| Compound | Symmetry | Case | Method | Remark | Result | measured |
|---|---|---|---|---|---|---|
| Li6Hf2O7 | C2/c, No. 15 | -1.5% (001) biaxial strain | PBE | - | hole mass (harmonic mean over directions) 1.211 m_e; energy relative to the unstrained cell 4.394 meV/atom; mean in-plane stress, positive in tension -4.218 GPa | - |
| 14H-SiC | P3m1, No. 156 | - | PET-OMAD-S (machine-learned potential) | - | volume 10.3 Å³ per atom | volume 10.35 Å³/atom (diffraction) |
| Fe2CoPt3Ni2 | Pmm2, No. 25 | [001], [010] shear strain component = +6.75% | PBE | - | mean distance to the nearest neighbour 2.544 Å; shortest distance from Fe to its first shell of neighbours 2.529 Å; longest distance from Fe to its first shell of neighbours 2.821 Å | - |
| WMnCo2P2 | Pmn21 | +2% biaxial strain in the (100) plane | PBEsol | - | volume 11.6 Å³ per atom | - |
| PbGe2Te3 | P-3m1 | +0.5% biaxial strain in the (0001) plane | PBE | - | lattice constant a 4.375 Å; lattice constant c 10.79 Å; density 6.828 g/cm³; mean distance to the nearest neighbour 3.063 Å; shortest distance from Ge to its first shell of neighbours 3.022 Å; longest distance from Ge to its first shell of neighbours 3.032 Å | - |
| TaNbNi6 | Pmm2 | - | PBE | - | volume 12.4 Å³ per atom | - |
| InSbTe3 | - | two-dimensional (2D) nanosheet, in-plane strain: +1.6%, biaxial | PBE | doubtful | ionization potential 5.30 eV | - |
| Al2GaP2As | P3m1 | +3% biaxial strain in the (10-10) plane, other dimensions held | PBE | - | mean distance to the nearest neighbour 2.440 Å; shortest distance from Ga to its first shell of neighbours 2.450 Å; longest distance from Ga to its first shell of neighbours 2.498 Å | - |
| GeSiAs2Cl2 | C2, No. 5 | - | PBE+D3(BJ) | - | volume 29.3 Å³ per atom | - |
| TaMoSSe3 | P3m1, No. 156 | -1% (0001) biaxial strain | PBE+D3(BJ) | - | density of states within about 0.2 eV of the Fermi level 0.444 states/eV per atom; energy relative to the unstrained cell 3.008 meV/atom; mean in-plane stress, positive in tension -2.316 GPa | - |
| Mg8Se2Te3S3 | Pm, No. 6 | - | MACE-MPA-0 (machine-learned potential) | - | energy of formation -1.15 eV per atom | - |
| Ag3Hg3Sn2 | Pmm2, No. 25 | - | PBEsol | - | density 11.43 g/cm³; mean distance to the nearest neighbour 2.944 Å; lattice constant a 4.641 Å; lattice constant b 6.373 Å; lattice constant c 5.713 Å; mean distance from the Hg site to its first shell of neighbours 3.067 Å | - |
| ScInO2Se | P2/m, No. 10 | - | PBEsol | - | volume 16.7 Å³ per atom | - |
| AgCu2Sb | R-3m, No. 166 | at 4.5 GPa | LDA | - | density of states within about 0.2 eV of the Fermi level 0.337 states/eV per atom | - |
| rhodochrosite (MnCO3) | - | -1.5% (10-10) biaxial strain | LDA+U | doubtful | hole mass (harmonic mean over directions) 2.207 m_e | - |
| ordered PbS0.75Se0.25 | Pmmm, No. 47 | -1.2% (001) biaxial strain | r²SCAN | - | longest distance from S to its first shell of neighbours 3.018 Å; strain normal to the (001) plane 0.908 % | - |
| In2Al3P4As | R3m, No. 160 | keeping the Ga2Al3P4As lattice | PBEsol | - | static permittivity 11.2 | - |
| CuSn4 | Ccce, No. 68 | - | LDA | - | volume 22.7 Å³ per atom | - |
| SrSb2O6 | P-31m, No. 162 | keeping the CaSb2O6 lattice | PBEsol | without LO-TO splitting | top optical phonon 691 cm⁻¹ | - |
| W2MoN3 | P-6m2, No. 187 | -2% (0001) biaxial strain | PET-MAD-S 1.6 (machine-learned potential) | - | lowest optical phonon at the zone centre (negative if imaginary) 78.77 cm⁻¹ | - |
| ordered HgSe0.5Te0.5 | P3m1, No. 156 | - | PBEsol | - | energy of formation -0.19 eV per atom | - |
| ZrMoO5 | Pm, No. 6 | +0.5% (010) biaxial strain | PBE | - | longest distance from Mo to its first shell of neighbours 2.246 Å; strain normal to the (010) plane -0.102 % | - |
| TiSn3S5Se3 | Pm | - | r2SCANh | doubtful: the step to a band edge, which was taken from another method's bands, may not hold here | computed band gap 0.24 eV | - |
| Ga3P2As | I-4m2 | on the lattice of In3P2As | GFN1-xTB (tight binding) | - | shear modulus (Hill average) 26.07 GPa; Young's modulus (Hill average) 59.64 GPa; elastic constant C11 64.73 GPa; elastic constant C12 6.67 GPa; elastic constant C13 12.54 GPa; elastic constant C33 58.18 GPa | - |
| Si2CGe | Cm, No. 8 | [010], [001] shear strain component = +1.2% | PBEsol | - | density of states within about 0.2 eV of the Fermi level 0.135 states/eV per atom; energy relative to the unstrained cell 0.493 meV/atom; shear stress 0.872 GPa | - |
| WMo3SeTe7 | P3m1 | +1.5% biaxial strain in the (0001) plane | rVV10 | - | computed smallest direct gap 0.612 eV | - |
| SnHf5N8 | R-3m, No. 166 | -3% (0001) biaxial strain | PBE | - | mean electron mass 0.31 electron masses | - |
| MnAl | Pm-3m, No. 221 | - | PW91 | not the ground state | largest spin moment on one atom 2.111 μB | MnAl (τ, P4/mmm): ordered moment 1.94 μB (for Mn) |
| Pd3P2S8 | P-3m1, No. 164 | -1.5% (0001) biaxial strain | PBE+D3(BJ) | without LO-TO splitting | top optical phonon 702 cm⁻¹ | unstrained Pd3P2S8 (P-3m1): highest zone-centre phonon 720 cm⁻¹ (Raman) |
| Sr2RuSnO6 | P4/mmm, No. 123 | - | MACE-MPA-0 (machine-learned potential) | without LO-TO splitting | top optical phonon 724 cm⁻¹ | - |
| hcp K | - | - | PBE | - | density 0.880 g/cm³; mean distance to the nearest neighbour 4.668 Å; lattice constant a 4.668 Å; lattice constant c 7.815 Å; shortest distance from K to another atom 4.668 Å | K (bcc, Im-3m): density 0.86 g/cm³ |
| In10GaSn | C2 | - | PBE | - | density of states within about 0.4 eV of the Fermi level 0.470 states/eV per atom | - |